In experiments on unstrained AlSb (F-43m), the highest zone-centre phonon is 319 cm⁻¹ (infrared reststrahlen reflectivity). Calculations on AlSb (space group F-43m) (+1% biaxial strain in the (001) plane) with r²SCAN (remark: without LO-TO splitting) yield a top zone-centre optical mode of 312 cm^-1.

With PBE, we obtain for an ultrathin sheet of Bi2MgSe4 (on the lattice of MgIn2Se4) an EA of 4.25 eV.

Experiment gives unstrained SiO2 (P213) a volume of 15.29 Å³/atom (diffraction). Calculations on SiO2 (space group P2_13) (+2.4% uniaxial strain along [110]) with non-SCC DFTB (tight binding) (remark: doubtful) yield a cell volume per atom of 14.0 Å3/atom.

Calculations on CoAgRu2 (space group P6/mmm) with PBE yield a mean density of states in a window of roughly ±0.4 eV centred on EF of 1.418 states/eV per atom, a spin polarization near EF of -17.01 % and a maximum site-projected spin moment of 2.173 μ_B.

Calculations on TiSnSi2O8 (space group P-4m2) with LDA yield a lowest q = 0 optical phonon frequency ν_opt (minus sign if imaginary) of -118.8 cm^-1.

Calculations on Ta2Nb2AsP3 (space group Pmm2) with LDA (VWN) (remark: doubtful: the k-mesh, or the interpolation on it, may be too coarse) yield a mean density of states in a window of roughly ±0.2 eV centred on EF of 0.125 states/eV per atom.

Calculations on ZrHfLaNaO6 (space group F-43m) with LAK yield a computed VBM–CBM gap of 3.46 eV.

With PBE, we obtain for boron subarsenide (B6As) a ΔHf of -0.17 eV/atom.

Calculations on Ga4NSb3 (space group P-4m2) with PBEsol yield a mean density of states in a window of roughly ±0.2 eV centred on EF of 0.222 states/eV per atom.

With RPBE, we obtain for AlLuO3 (space group Cm) a computed Eg (direct) of 2.433 eV.

With SevenNet-l3i5 (machine-learned potential), we obtain for W2ZrHfSi2 (space group P-62m) a cell volume per atom of 16.7 Å3/atom.

Calculations on LiTiV2O6 (space group Cm) with PET-OMat-S (machine-learned potential) yield a VRH shear modulus G of 44.31 GPa and a polycrystalline Young's modulus (Hill) of 112.1 GPa.

With MACE-MPA-0 (machine-learned potential), we obtain for NbHfO4 (space group Cmmm) a cell volume per atom of 12.6 Å3/atom.

With GLLB-SC, we obtain for Sc2Ge2Se5 (space group P-3m1) an effective mass of electrons of 0.28 m_e.

In experiments on Mn3GaN (Pm-3m), the volume is 11.85 Å³/atom (diffraction). Calculations on Mn3GaN (space group Pm-3m) with PBEsol yield a cell volume per atom of 10.3 Å3/atom.

Calculations on In4P2AsSb (space group R3m) (-0.8% biaxial strain in the (0001) plane) with PBE yield a lattice parameter along the a axis of 4.335 Å, a lattice parameter c of 43.19 Å, a volumetric mass density of 5.088 g cm⁻³, a mean distance to the closest neighbouring atom of 2.633 Å, a d_min(Sb–first shell) of 2.766 Å and a maximum first-shell Sb–neighbour separation r_max of 2.861 Å.